DFT results

Pt3Se5Te3Zr (space group P3m1), (0001) in-plane biaxial strain of +1% by PBE+D3(BJ) → calculated band gap 0.0 eV
Al3PSb2 (space group P3m1) by HSE06 hybrid DFT → calculated band gap 1.0 eV
CdF3Rb (space group Pm-3m), -2.25% biaxial (110) strain at constant perpendicular cell length by HSE06@PBE → calculated band gap 5.1 eV
La2O2Te (space group I4/mmm), (001) in-plane biaxial strain of -1% by DFT-LDA → calculated band gap 1.9 eV
Ag2LaNaZn2 (space group Cm), uniaxial strain ∥ [010]: -0.8% by DFT (PBE) → calculated band gap 0.0 eV
Pd2Si2Y (space group I4/mmm), using the YNi2Si2 cell parameters by BLYP → calculated band gap 0.0 eV; vs expt.: unstrained Pd2Si2Y (I4/mmm): band gap = 0 eV (a metal, no gap)
HfSSe (space group P3m1), uniaxial strain ∥ [1-100]: -1.5% by DFT-LDA (remark: doubtful: the gap is so narrow that the bands may be crossed or inverted) → calculated band gap 0.1 eV
LiInO2 (space group P41212) by HSE06 hybrid DFT → calculated band gap 3.3 eV; vs expt.: LiInO2 (I41/amd): optical gap = 4.0 eV (from a Tauc plot, at an unstated temperature, by diffuse reflectance, on a powder)
BiCuTe2 (space group R3m), at a pressure of 4 GPa by DFT (PBEsol) → calculated band gap 0.0 eV
SeSn2Te (space group Pmc21) by rev-vdW-DF2 → calculated band gap 0.5 eV
HgO14P4V2 (space group P-1), -3% biaxial (010) strain at constant perpendicular cell length by mBJ → calculated band gap 2.1 eV
MgO2Zn (space group R-3m), uniaxial [11-20] strain of +3%, laterally clamped by PBE0 → calculated band gap 4.6 eV; vs expt.: Mg0.5Zn0.5O (alloy): band gap = 4.5 eV (film, metastable solid solution)
Sn3GeS2Se6 (space group P-3m1), +0.8% biaxial strain in the (0001) plane by DFT-LDA → calculated band gap 0.0 eV
BrClK2 (space group R-3m), (0001) in-plane biaxial strain of +1.6% by HSE06@PBE → calculated band gap 5.6 eV
LaRu2P2 (space group I4/mmm) by DFT (PBEsol) → calculated band gap 0.0 eV; vs expt.: band gap = 0 eV (a metal, no gap)
BaF4Sn (space group P21) by DFT (PBEsol) → calculated band gap 3.9 eV
Al2LuO6Y (space group P-3m1) by revPBE → calculated band gap 3.6 eV
AlTi (space group C2/m) by revPBE → calculated band gap 0.0 eV; vs expt.: AlTi (phase not stated): band gap = 0 eV (metallic, no gap)
C3Ta2Zr (space group Immm) by DFT-LDA → calculated band gap 0.0 eV
Ge13Si (space group R3m), (10-10) in-plane biaxial strain of +1.5% by GFN1-xTB (tight binding) → calculated band gap 0.0 eV
alpha-Cl3CsPb, (001) in-plane biaxial strain of +1.6% by GW (G0W0@PBE) → calculated band gap 3.6 eV
HfN3TiZr (space group P-3m1), P-3m1 ordered phase, 33% dissimilar pairs by DFT (PBEsol) → calculated band gap 0.0 eV
Bi2SSeTe (space group R3m) by PBE0@PBE → calculated band gap 0.8 eV
C2SiTi (space group Cm), (001) in-plane biaxial strain of -1.6% by r2SCAN meta-GGA → calculated band gap 1.2 eV